DFT results

PBE0@PBE predicts that an atomically thin sheet of WMoSeTe<sub>3</sub> (No. 6) (1 ML) has a calculated E<sub>g</sub> of 2.29 eV. rev-vdW-DF2 predicts that the neutral V<sub>Te</sub> defect (site 2 of 4) in ordered W<sub>0.25</sub>Mo<sub>0.75</sub>Te<sub>2</sub> (No. 187) (supercell size: 36 atoms) has a mean outward NN displacement Δr around the defect of 0.479 Å and a largest displacement of a host atom of 1.764 Å. DFT-PBEsol gives the N<sub>O</sub> defect (next to 2 Ti) in BaPbTi<sub>2</sub>O<sub>6</sub> (No. 107) (on 1 of 24 sublattice sites) a lattice constant a of 5.539 Å, a lattice parameter c of 8.286 Å, a ⟨d⟩ from the doped site to its 2 NNs of 2.007 Å and a relative change in volume per atom of 0.840 %. DFT-PBEsol predicts that the (11-20) surface of Co2PdNi (R-3m) (5.1 Å film) has a density of states within about 0.2 eV of the Fermi energy of 1.354 states/eV per atom, a spin polarization ratio near the Fermi energy of -66.86 % and a highest spin magnetic moment among all atomic sites of 1.894 μB. HSE06@PBE gives a sheet of delta-GaSe (P63mc) (2 layers) a calculated E<sub>g</sub> of 2.35 eV. In the lab, GaSe (P63mc) shows a band gap of 3.5 eV (film, 1 layer, 77 K, scanning tunnelling spectroscopy). GFN1-xTB (tight binding) gives ordered Ga<sub>0.5</sub>Al<sub>0.5</sub>P (No. 115) a C44 of 47.47 GPa, a Voigt-Reuss-Hill Poisson ratio ν<sub>VRH</sub> of 0.271, a longitudinal sound speed in the polycrystalline material of 6.298 km/s, a S-wave velocity of the polycrystalline material of 3.531 km/s and a θ<sub>D</sub>^el of 418.1 K. HSE06@PBE gives InAlO<sub>3</sub> (No. 194) a calculated E<sub>g</sub> of 4.05 eV. DFT-r2SCAN gives an atomically thin sheet of Tl<sub>2</sub>O (No. 166) (2 layers thick) an ionization potential of 4.93 eV. PET-OMat-S (machine-learned potential) predicts that Ni2GaSb (Pmn21) has a ΔE<sub>f</sub> of -0.24 eV per atom. DFT-PBEsol predicts that a (100)-oriented surface of BaZn<sub>2</sub>Sn<sub>2</sub> (No. 129) (4.7 Å thick film) has a surface energy of 0.71 J m⁻². MACE-MPA-0 (machine-learned potential) gives a (100)-oriented surface of monoclinic GaAlO<sub>3</sub> (17.3 Å thick film) a surface energy of 0.63 J m⁻². DFT-PBEsol gives the neutral Cu<sub>i</sub> defect in β-cristobalite SiO<sub>2</sub> (No. 122) (24-atom supercell at +1% (001) epitaxial strain) a M<sub>tot</sub> per cell of 0.940 μB and a highest spin magnetic moment among all atomic sites of 0.260 μB. SevenNet-l3i5 (machine-learned potential) gives clinocervantite (SbO<sub>2</sub>) an atomic volume of 13.7 A^3/atom. In the lab, it shows a volume of 12.66 Å³/atom (diffraction). DFT-PBEsol gives K<sub>2</sub>Pb<sub>2</sub>Si<sub>2</sub>O<sub>7</sub> (No. 147) (remark: doubtful: it includes the strain energy of another functional's geometry) a ΔE<sub>f</sub> of -2.20 eV per atom. WC predicts that a (11-20)-oriented surface of NiAgAl<sub>2</sub> (No. 166) (7.0 Å thick film) has a surface energy of 1.55 J m⁻². PET-OMat-S (machine-learned potential) predicts that In<sub>3</sub>Al<sub>3</sub>P<sub>2</sub>Sb<sub>4</sub> (No. 156) has a C44 of 22.42 GPa, a Voigt-Reuss-Hill Poisson ratio ν<sub>VRH</sub> of 0.278 and an empirical Vickers hardness estimate of 3.713 GPa. DFT-PBEsol predicts that a (10-11)-oriented surface of NbCo<sub>6</sub>Ge<sub>6</sub> (No. 191) (11.2 Å thick film) has a density of states within about 0.2 eV of the Fermi energy of 0.729 states/eV per atom. DFT-PBE predicts that the Ga<sub>Si</sub> defect in diamond cubic Si (No. 227) (on 1 of 54 sublattice sites) (remark: doubtful) has an energy of substitution of 0.76 eV. DFT-PBEsol predicts that K<sub>8</sub>ZnHgP<sub>2</sub>As<sub>2</sub> (No. 6) has a calculated E<sub>g</sub> of 0.84 eV. PET-OMat-S (machine-learned potential) gives the neutral Mg<sub>Sn</sub> defect in ilmenite-type MgSnO<sub>3</sub> (vs. pure elements, 40 atoms/cell) a ΔE<sub>f</sub> of 1.98 eV. DFT-PBE gives Cs2MnH3F3 (Fmm2) a net spin moment of 0.33 μ_B/atom. PBE+D3(BJ) gives TiSnS<sub>2</sub>Se<sub>2</sub> (No. 6) a bulk modulus of 33 GPa. DFT-PBE predicts that a (100)-oriented surface of TiSi (No. 65) (10.8 Å thick film) has a work function of 3.82 eV. DFT-PBE predicts that In<sub>3</sub>P<sub>2</sub>As (No. 6) (remark: doubtful: it includes the strain energy of another functional's geometry) has a ΔE<sub>f</sub> of -0.21 eV per atom.